Calculated properties

1. C3 Ge1 Si3 Sn1 (Cm, no. 8): PET-OMAD-S (machine-learned potential) elastic Debye temperature θD 603.5 K
2. body-centered cubic Nb: PBE mean atomic volume 18.1 Å3/atom [observed: volume = 18.07 Å³/atom (diffraction)]
3. B2 Ga1 N2 P1 (P3m1, no. 156), external pressure of 5 GPa: LDA electron effective mass 0.40 m_0
4. CuAu-I-type GaAs₀.₅Sb₀.₅: PBE+D3(BJ) computed bandgap energy 0.00 eV [observed: GaAs0.5Sb0.5 (alloy, F-43m): band gap = 0.81 eV]